[DFT (PBEsol)] Ag3Al2GaO6 [C2/m]: formation energy = -1.77 eV per atom
[PET-OMat-S (machine-learned potential)] MgSc2Zr [Pmm2]: formation energy = 0.05 eV per atom
[RPA@r²SCAN] 1T-germanium(IV) sulfide [P-3m1]: formation energy = -0.39 eV per atom; vs lab value: GeS2 (P21/c): formation enthalpy = -125 kJ/mol (at 298 K, by fluorine bomb calorimetry)
[BEEF-vdW] BiGaS2 [P2/c]: formation energy = -0.46 eV per atom
[PET-MAD-S 1.6 (machine-learned potential)] CaCuFTe [P4/nmm]: formation energy = -2.06 eV per atom
[rSCAN] Hf3P4Rh4Ti [P-43m]: formation energy = -1.11 eV per atom
[r²SCAN+SOC] RbZn4P2As [P4/mmm]: formation energy = -0.39 eV per atom
[HSE06 hybrid DFT] Al3In2Zn [P4/mmm]: formation energy = 0.15 eV per atom